Computed values

Compound & Space group & Functional & Electron-phonon coupling λ & observed \\
\hline
Th-Ag compound ThAg$_{2}$ & No. 191 & linear response in PBEsol & 0.28 & - \\
OsRhAs$_{2}$ (osmium rhodium arsenide) & No. 11 & linear response in r2SCAN & 0.75 & - \\
Li$_{2}$PdSi$_{2}$ (lithium palladium silicide) & No. 141 & linear response in r2SCAN & 0.46 & - \\
B1 columbium carbide & - & linear response in r2SCAN & 1.00 & electron–phonon coupling constant 0.848 (rocksalt, single crystal, by McMillan's formula, resistivity and susceptibility with McMillan equation) \\
BaPdH$_{2}$ (barium palladium hydride) & No. 123 & linear response in PBEsol & 0.38 & - \\
NaCl-type tin antimonide & - & linear response in PBEsol & 0.59 & SnSb (alloy, R-3m): electron–phonon coupling constant 0.52 (by McMillan's formula, inverted McMillan formula) \\
Y-Os compound YOs$_{2}$ & No. 227 & linear response in PBEsol & 1.13 & YOs2 (hexagonal Laves C14, MgZn2-type, P63/mmc): electron–phonon coupling constant 0.63 (by McMillan's formula, heat capacity with McMillan inversion) \\
ordered W$_{0.5}$Mo$_{0.5}$B & No. 38 & linear response in PBEsol & 0.61 & - \\
SrAuGe3 & I4mm & linear response in PBEsol & 0.49 & - \\
RaAuH2 & I4/mcm & linear response in PBEsol & 0.77 & - \\
Li-Mg-Zr compound LiMg$_{2}$Zr & No. 123 & linear response in PBEsol & 0.64 & - \\
Li-Cu-Pb compound Li$_{2}$CuPb & No. 216 & linear response in PBEsol & 0.36 & - \\
LiAl$_{2}$B$_{4}$ (lithium aluminum boride) & No. 71 & linear response in r2SCAN & 0.24 & - \\
NaCaAu$_{2}$P$_{2}$ (sodium calcium gold phosphide) & No. 164 & linear response in PBEsol & 0.28 & - \\
CuSb$_{3}$ (copper antimonide) & No. 166 & linear response in PBEsol & 0.80 & - \\
Ra-Au compound Ra$_{3}$Au & No. 71 & linear response in PBEsol & 0.27 & - \\
Li-Cu-Al compound LiCuAl$_{2}$ & No. 225 & linear response in PBEsol & 0.27 & - \\
ullmannite-type PdSbS & - & linear response in PBEsol & 0.43 & - \\
Ca-Hg-Pb compound CaHgPb$_{6}$ & No. 225 & linear response in PBEsol & 0.77 & - \\
Ti-Cd compound Ti$_{3}$Cd$_{2}$ & No. 139 & linear response in PBEsol & 0.35 & - \\
MgAlB$_{4}$ (magnesium aluminum boride) & No. 191 & linear response in r2SCAN & 0.25 & - \\
Mg-Tl-Ga compound Mg$_{2}$TlGa & No. 225 & linear response in PBEsol & 0.76 & - \\
LiGe (lithium germanide) & No. 123 & linear response in PBEsol & 0.66 & - \\
La-Y compound LaY & No. 227 & linear response in PBEsol & 1.02 & - \\